DFT results

When PbZn3SSe3 (Cm) is calculated with PBEsol, the cell volume per atom is 23.9 Å3/atom. We ran rVV10 on V3S2 (I4/mmm) (at 1.5 GPa) and found that its cell volume per atom is 14.9 Å3/atom. We ran r2SCAN+D4 on Ba2MgB2O6 (R-3m) and found that its cell volume per atom is 12.3 Å3/atom. Measurements on it find a volume of 12.38 Å³/atom (diffraction). When Sr6STeSe4 (C2/m) is calculated with PET-MAD-S 1.6 (machine-learned potential), the cell volume per atom is 31.3 Å3/atom. We ran HSE06 on AlInGa2O4F4 (Amm2) and found that its cell volume per atom is 12.1 Å3/atom. We ran r²SCAN on vacancy-ordered double perovskite Rb2SnCl6 (uniaxial [001] strain of +1%) and found that its cell volume per atom is 29.4 Å3/atom. Measurements on unstrained Rb2SnCl6 (Fm-3m) find a volume of 28.94 Å³/atom (diffraction). When Ni3Sn (I4/mmm) is calculated with PET-MAD-S 1.6 (machine-learned potential), the cell volume per atom is 12.5 Å3/atom. Experiment gives Ni3Sn (Fm-3m) a volume of 13.37 Å³/atom (diffraction). When Mg3ZnO4 (I4/mmm) is calculated with vdW-DF, the cell volume per atom is 10.1 Å3/atom.